Simulation summary

Nb3B2 (P4/mbm) by WC -> density of states within about 0.4 eV of the Fermi level 0.320 states/eV per atom
vacancy-ordered double perovskite Cs2TeCl6 (Fm-3m), (1 1 1)-oriented surface, 18.1 Å thick film by DFT (PBEsol) -> calculated band gap 2.6 eV; vs observed: bulk Cs2TeCl6 (Fm-3m): optical gap 2.51 eV (powder, optical absorption edge)
MoPAs (Cmc2_1), (0 1 0)-oriented surface, 5.8 Å thick film by r2SCAN meta-GGA -> work function 4.9 eV
Mg3Bi (Pm-3m) by PBE+D3(BJ) -> density of states within about 0.2 eV of the Fermi level 0.363 states/eV per atom, mean Fermi velocity 11.31 10⁵ m/s
PdAuSn8 (C222), (0 1 0)-oriented surface, 17.4 Å thick film by PET-OMAD-S (machine-learned potential) -> surface energy 0.4 J/m2
Hf2ZrTiO8 (I-4), neutral titanium self-interstitial (Ti(i)), 24 atoms per supercell, pure elements as reference by DFT-LDA (remark: doubtful: it includes the strain energy of another functional's geometry) -> formation energy 0.7 eV
Si3C2Ge (I-4m2), B substituting for C, 1 in 10 by MACE-MPA-0 (machine-learned potential) -> substitution energy 0.5 eV
Sn2Ge5Si (P3m1) by DFT (PBE) -> density of states within about 0.4 eV of the Fermi level 0.112 states/eV per atom